Computed values

CaDyTiNbO4N2 (space group Pc) was studied in HSE06 (remark: 4f levels left out), where its calculated minimum direct band gap equals 2.96 eV.
RbCuO (space group I4/mmm, #139) was studied in r2SCAN+U, where its calculated minimum direct band gap equals 1.87 eV.
BaPt (space group Fm-3m) was studied in r2SCANh, where its calculated minimum direct band gap equals 0.82 eV, its calculated band gap in the presence of spin-orbit coupling equals 0.70 eV, its density equals 8.42 g/cm3 and its E_compound − E_competing phases equals 133 meV atom⁻¹.
ZnInON (space group Pca21, #29) was studied in HSE06, where its calculated minimum direct band gap equals 1.34 eV.
aluminum orthoarsenate (AlAsO4) (space group I41md, #109) was studied in HSE06, where its calculated minimum direct band gap equals 2.90 eV.
LiNbMoO6 (space group R3, #146) was studied in r2SCANh, where its calculated minimum direct band gap equals 4.54 eV, its calculated band gap in the presence of spin-orbit coupling equals 4.51 eV, its density equals 4.32 g/cm3 and its E_compound − E_competing phases equals 91 meV atom⁻¹.
Within HSE06, TlAgAlF7 (space group Imma) is found to have a calculated minimum direct band gap of 2.71 eV.
Within HSE06, MgSi2P2Cl2 (space group R3m) is found to have a calculated minimum direct band gap of 2.90 eV.
Within r2SCAN+rVV10, Cd4Sb3As (space group P21, #4) is found to have a calculated minimum direct band gap of 0.57 eV.
KTaTe2 (space group P63/mmc, #194) was studied in HSE06, where its calculated minimum direct band gap equals 1.04 eV.
TiV2O6 (space group C2/m, #12) was studied in r2SCAN+U, where its calculated minimum direct band gap equals 0.58 eV.
La2Sc2TeSe5 (space group Amm2, #38) was studied in HSE06, where its calculated minimum direct band gap equals 1.10 eV.
HgBeTe2 (space group I-42d) was studied in HSE06+D3, where its calculated minimum direct band gap equals 1.91 eV, its calculated band gap in the presence of spin-orbit coupling equals 1.61 eV, its density equals 7.29 g/cm3 and its E_compound − E_competing phases equals 11 meV atom⁻¹.
Within HSE06, AgThNb2O3N3 (space group R3, #146) is found to have a calculated minimum direct band gap of 2.38 eV, a calculated band gap in the presence of spin-orbit coupling of 2.22 eV, a density of 7.89 g/cm3 and an E_compound − E_competing phases of 369 meV atom⁻¹.
Within HSE06, Cs5RbIn2Bi2As2 (space group C2/m) is found to have a calculated minimum direct band gap of 1.13 eV and a calculated band gap in the presence of spin-orbit coupling of 0.82 eV.
BaLaScZrO6 (space group P21, #4) was studied in HSE06, where its calculated minimum direct band gap equals 5.48 eV and its calculated band gap in the presence of spin-orbit coupling equals 5.45 eV.
Hf2TeO6 (space group P21/c, #14) was studied in r2SCAN+D4, where its calculated minimum direct band gap equals 3.89 eV.
Within HSE06, BeB2O4 (space group R-3, #148) is found to have a calculated minimum direct band gap of 9.61 eV.
In experiments on In(OH)3 (Im-3), the band gap is 5.15 eV. Within HSE06, indium trihydroxide (In(OH)3) (space group R-3, #148) is found to have a calculated minimum direct band gap of 4.76 eV.
Within HSE06, Mg2ZnF6 (space group P42/mnm, #136) is found to have a calculated minimum direct band gap of 8.27 eV.
Be2BPN4 (space group I-4, #82) was studied in HSE06, where its calculated minimum direct band gap equals 5.11 eV, its density equals 3.36 g/cm3 and its E_compound − E_competing phases equals 25 meV atom⁻¹.
HgGe2Si20P6H6 (space group R-3, #148) was studied in HSE06, where its calculated minimum direct band gap equals 2.25 eV.
vanadium dioxide fluoride (VO2F) (space group Pnma, #62) was studied in HSE06, where its calculated minimum direct band gap equals 4.33 eV.
Within r2SCANh, Ga4Al4P6S3 (space group Cmc21, #36) is found to have a calculated minimum direct band gap of 3.10 eV and a density of 3.11 g/cm3.
KTiO(NO3)3 (space group P21, #4) was studied in HSE06, where its calculated minimum direct band gap equals 4.54 eV.
Measurements on BaSnS3 (monoclinic) find a density of 4.14 g/cm³ (experimental). BaSnS3 (space group Pnma, #62) was studied in HSE06+D3, where its calculated minimum direct band gap equals 1.97 eV, its calculated band gap in the presence of spin-orbit coupling equals 1.72 eV, its density equals 5.00 g/cm3 and its E_compound − E_competing phases equals -31 meV atom⁻¹.
CsFeAlH6 (space group C2/m, #12) was studied in HSE06, where its calculated minimum direct band gap equals 3.87 eV and its calculated band gap in the presence of spin-orbit coupling equals 3.83 eV.
Within HSE06, Cs2ZnSnS4 (space group C2/c, #15) is found to have a calculated minimum direct band gap of 2.57 eV.
In the lab, Zn3V2O8 (Cmce) shows a band gap of 2.96 eV (powder, UV-vis absorption edge with integrating sphere). alpha-trizinc divanadate was studied in HSE06, where its calculated minimum direct band gap equals 4.40 eV.
Zn2AlTaN4 (space group Pm, #6) was studied in HSE06, where its calculated minimum direct band gap equals 2.69 eV, its density equals 7.56 g/cm3 and its E_compound − E_competing phases equals 153 meV atom⁻¹.
Within HSE06, Hg2GeSiP4 (space group I-4) is found to have a calculated minimum direct band gap of 1.43 eV, a density of 5.98 g/cm3 and an E_compound − E_competing phases of 0 meV atom⁻¹.
Within HSE06, Cu2CdBS3Br (space group Pmn21, #31) is found to have a calculated minimum direct band gap of 2.21 eV, a density of 4.58 g/cm3 and an E_compound − E_competing phases of 63 meV atom⁻¹.